DFT results

According to DFT (r2SCAN), LiZrRhSn (No. 216) ((001) biaxial strain, ε = -1.5%) has an atomic volume of 16 Å³ per atom.
According to DSH, Sc2Te2Se (No. 9) (strained +1.5% in shear between [010] and [001]) has a calculated energy gap of 1.3 eV.
According to DFT (PBEsol), Mn2Co3RuSn2 (Fmmm) has a N(E) within ~0.4 eV of E_F of 0.600 states/eV per atom, a DOS spin polarization near E_F of 42.14 %, a polycrystalline shear modulus in the Voigt-Reuss-Hill approximation of 83.57 GPa, a Hill-averaged Young's modulus of 219.3 GPa, a highest Gamma-point phonon wavenumber of the calculated cell of 305.5 1/cm and a largest on-site spin moment of 3.253 μB.
At the LDA (VWN) level, MoFe3Si2 (P4/mmm) (+1.6% uniaxial strain along [001], other dimensions held) shows a N(E) within ~0.2 eV of E_F of 0.634 states/eV per atom.
According to mTASK, NaTlFe2Te4 (No. 5) has a magnetization M of 0.0 μB per atom.
At the DFT (PBEsol) level, MgZn2Se3 (No. 8) shows an orientationally averaged electronic relative permittivity ε_r,∞ of 6.387 and a long-wavelength index of refraction (isotropic average) of 2.527.
At the DFT (PBEsol) level, CsKZrF6 (P312) (-4.5% biaxial strain in the (10-10) plane, other dimensions held) shows a calculated E_g (direct) of 7.132 eV.
At the SCAN+rVV10 level, In2SeS (Pmn21) shows an atomic volume of 25 Å³ per atom.
At the r2SCAN+SOC level, YOs2GeAs (No. 107) shows a calculated energy gap of 0.0 eV.
At the rigid-ion Morse (force field) level, barium metasilicate (No. 166) (uniaxial strain ∥ [1-100]: -4.5%, transverse dimensions constant) shows a strain energy of 19.93 meV per atom and a uniaxial tensile stress (negative in compression) of -12.18 GPa.
According to DFT (LDA), BeMn3Se4 (No. 160) (using the BeZn3Se4 cell parameters) has a magnetization M of 1.7 μB per atom.
According to MACE-MPA-0 (machine-learned potential), LiYCu4 (No. 216) has a polycrystalline shear modulus in the Voigt-Reuss-Hill approximation of 30.92 GPa, a Hill-averaged Young's modulus of 81.31 GPa, an elastic stiffness constant C11 of 107.0 GPa, an elastic stiffness constant C12 of 56.12 GPa, an elastic stiffness constant C44 of 35.23 GPa and an isotropic Poisson ratio (VRH) of 0.315.
According to rVV10, HfN2O6F2 (P-3m1) has a calculated energy gap of 2.4 eV.
Experimentally, BaWO4 (I41/a) has a highest zone-centre phonon of 925 cm⁻¹ (spontaneous Raman). According to PET-OMat-S (machine-learned potential), scheelite-type BaWO4 (I41/a) (remark: without LO-TO splitting) has a maximum zone-center phonon frequency (no LO-TO splitting) of 869 1/cm.
At the MACE-MPA-0 (machine-learned potential) level, MgCd3HgO5 (P1) shows an incompressibility of 94 GPa.
In experiments on FeTi (Pm-3m), the volume is 13.18 Å³/atom (diffraction). According to DFT (LDA), FeTi (No. 166) has an atomic volume of 12 Å³ per atom.
At the HSE06+D3(BJ) level, ThOHF (No. 166) (remark: without LO-TO splitting) shows a maximum zone-center phonon frequency (no LO-TO splitting) of 1482 1/cm.
According to PET-OMat-S (machine-learned potential), KNa2As (No. 225) has a formation energy from the elements of -0.4 eV atom⁻¹.
According to DFT (r2SCAN), Hf2TiRh9 (No. 164) (remark: without LO-TO splitting) has a maximum zone-center phonon frequency (no LO-TO splitting) of 243 1/cm.
At the DFT (r2SCAN) level, MgZr3 (Cmcm) shows a calculated energy gap of 0.0 eV.
According to MACE-MPA-0 (machine-learned potential), MnCoPtNi (No. 47) has a polycrystalline shear modulus in the Voigt-Reuss-Hill approximation of 105.4 GPa, a Hill-averaged Young's modulus of 268.6 GPa, an isotropic Poisson ratio (VRH) of 0.274, a polycrystalline longitudinal sound velocity of 5.340 km s⁻¹, an isotropic aggregate V_S of 2.980 km s⁻¹ and a Debye temperature from elastic wave velocities of 421.7 K.
According to vdW-DF-C09, Y4Zr4PbSb3 (No. 107) has a N(E) within ~0.4 eV of E_F of 0.844 states/eV per atom.
At the DFT (r2SCAN) level, Sn7C (Pmm2) (+0.75% uniaxial strain along [001]) shows a N(E) within ~0.2 eV of E_F of 0.153 states/eV per atom, a strain energy of 0.288 meV per atom and a uniaxial tensile stress (negative in compression) of 0.392 GPa.
According to DFT (PBEsol), Y3LuCo4 (No. 8) (pressure: 7.5 GPa) has a N(E) within ~0.2 eV of E_F of 0.788 states/eV per atom.